Computed values

compound, symmetry, system, observed, functional, remark, result
Y2SSe2, R3m, on the lattice of Bi2SSe2, -, r2SCAN+D3(BJ), -, bulk modulus 25 GPa
monoclinic ordered CuIn0.5Ga0.5SeTe, "C2, monoclinic", -, -, rVV10, doubtful: it includes the strain energy of another functional's geometry, formation energy -0.29 eV/atom
monoclinic WOCl2, "C2/m, monoclinic", -, -, r2SCAN+rVV10, -, computed band gap 0.00 eV
WSi, P213, +1.5% uniaxial strain along [111], -, PET-MAD-S 1.6 (machine-learned potential), -, "energy relative to the unstrained cell 3.247 meV/atom; uniaxial stress, positive in tension 4.869 GPa"
orthorhombic NiCr5Nb6, "Immm, orthorhombic", -3.6% [001] uniaxial strain, -, r2SCAN meta-GGA, -, longest distance from Ni to its first shell of neighbours 2.737 Å; mean transverse strain 1.485 %
C4H12I4N2, P-1, at 3 GPa, -, evGW0@r2SCAN, -, computed smallest direct gap 3.810 eV
orthorhombic Ge3SeTe2, "Immm, orthorhombic", -, -, evGW@r2SCAN, doubtful: the gap is so narrow that the bands may be crossed or inverted, computed band gap 0.11 eV
TaCo, Pnma, -, -, vdW-DF-C09, -, density of states within about 0.2 eV of the Fermi level 0.650 states/eV per atom
monoclinic SnV3O8, "P2, monoclinic", "+2.25% (100) biaxial strain, out-of-plane dimension fixed", -, r2SCAN meta-GGA, -, "density of states within about 0.4 eV of the Fermi level 0.278 states/eV per atom; spin polarisation near the Fermi level 99.75 %; largest spin moment on one atom 1.237 μB; energy relative to the unstrained cell 14.95 meV/atom; mean in-plane stress, positive in tension 10.39 GPa"
tetragonal GaPt6Ge, "I-42m, tetragonal", (001)-plane biaxial strain: -0.8%, -, DFT (PBEsol), -, volume 14.8 Å³/atom
tetragonal NbS, "I4_1md, tetragonal", -, -, MACE-MPA-0 (machine-learned potential), -, shear modulus (Hill average) 87.80 GPa; Young's modulus (Hill average) 238.6 GPa; elastic constant C11 423.1 GPa; elastic constant C12 251.3 GPa; elastic constant C13 213.8 GPa; elastic constant C33 352.8 GPa
trigonal ordered Hg0.375Zn0.625S0.75Te0.25, "P3m1, trigonal", -, -, PET-OMAD-S (machine-learned potential), -, shear modulus (Hill average) 19.82 GPa; Young's modulus (Hill average) 53.54 GPa; elastic constant C11 84.96 GPa; elastic constant C12 46.46 GPa; elastic constant C13 41.69 GPa; elastic constant C33 109.7 GPa
tetragonal InSc2YC, "P4/mmm, tetragonal", -, -, MACE-MPA-0 (machine-learned potential), -, elastic constant C44 57.51 GPa; Poisson's ratio (Hill average) 0.206; longitudinal speed of sound in a polycrystal 5.899 km/s; transverse speed of sound in a polycrystal 3.590 km/s; elastic Debye temperature 432.2 K
monoclinic SrHOBr, "C2/m, monoclinic", -, -, HSE06+BSE, -, refractive index at 589 nm with excitons 1.858
tetragonal ordered Hf0.5Ti2.5Ga2, "P4/m, tetragonal", -, -, r2SCAN meta-GGA, -, volume 16.7 Å³/atom
tetragonal AlCu2Pd, "P4/mmm, tetragonal", -, -, MACE-MPA-0 (machine-learned potential), -, shear modulus (Hill average) 51.08 GPa; Young's modulus (Hill average) 137.3 GPa; elastic constant C11 174.0 GPa; elastic constant C12 148.9 GPa; elastic constant C13 116.2 GPa; elastic constant C33 208.6 GPa
monoclinic SnInZnN3, "Cc, monoclinic", -, -, PET-OMAD-S (machine-learned potential), -, volume 14.1 Å³/atom
trigonal Pt3Co3Mo4, "P3m1, trigonal", -, -, EAM (force field), -, elastic constant C44 35.33 GPa; Poisson's ratio (Hill average) 0.393; longitudinal speed of sound in a polycrystal 4.164 km/s; transverse speed of sound in a polycrystal 1.751 km/s; elastic Debye temperature 243.1 K
trigonal TiSc2N3, "P-3m1, trigonal", -, -, r2SCAN meta-GGA, -, volume 10.7 Å³/atom
orthorhombic GaHg2RbTe4, "I222, orthorhombic", cell parameters taken from RbHg2InTe4, -, DFT (PBEsol), -, elastic Debye temperature 110.3 K
high quartz (SiO2), -, -2.4% [0001] uniaxial strain, "unstrained SiO2 (high (β) quartz, P6222): refractive index = 1.54 (at 589 nm, mean over directions, high-temperature form); unstrained SiO2 (α-quartz, P3121): exciton binding energy = 0.6 eV (single crystal, approximate, absorption edge minus first exciton peak)", G0W0+BSE, -, binding energy of the lowest direct exciton 1.179 eV; refractive index at 589 nm with excitons 1.525
hexagonal GaFeO3, "P6_3/mmc, hexagonal", -, "GaFeO3 (Pna21): ordered moment = 3.9 μB (for Fe, Fe1 site)", HSE06 hybrid DFT, -, largest spin moment on one atom 4.255 μB; median energy of the optical transitions 8.223 eV
monoclinic ordered Mo0.5W2.5Ta, "Pm, monoclinic", -, -, MS-PBEl, -, density of states within about 0.2 eV of the Fermi level 0.369 states/eV per atom
cubic Cs2SiF6, "Fm-3m, cubic", -, volume = 19.52 Å³/atom (diffraction), PET-MAD-S 1.6 (machine-learned potential), -, volume 19.5 Å³/atom
Ni8Zr5Ti3, I4/mmm, +1.5% shear strain between [100] and [001], -, DFT (PBEsol), -, computed band gap 0.00 eV
Zr5Zn2Al, I4/mmm, -, -, PET-MAD-S 1.6 (machine-learned potential), -, bulk modulus 82 GPa
orthorhombic AlIr6Li5, "Immm, orthorhombic", cell parameters taken from Mg5Ir6Al, -, vdW-DF-cx, -, density of states within about 0.4 eV of the Fermi level 1.025 states/eV per atom
β-TaLi3O4, -, +1% [001] uniaxial strain, -, HSE06 hybrid DFT, -, longest distance from O to its first shell of neighbours 2.254 Å; mean transverse strain -0.314 %
triclinic VGaO4, "P1, triclinic", cell parameters taken from GaNbO4, -, HSE06 hybrid DFT, -, computed band gap 2.98 eV
NaRb2Ag3BiSb, R3m, -, -, DFT (PBEsol), -, electron effective mass 0.25 m_e
tetragonal SrSnO3, I4/mcm, -1.2% uniaxial strain along [110], unstrained SrSnO3 (Pnma): band gap = 3.93 eV, vdW-DF2, -, computed band gap 1.84 eV
rhombohedral ordered Mg0.4Cd0.6S0.4Te0.6, "R3m, rhombohedral", -, -, DFT (PBEsol), -, hole mass (harmonic mean over directions) 0.281 m_e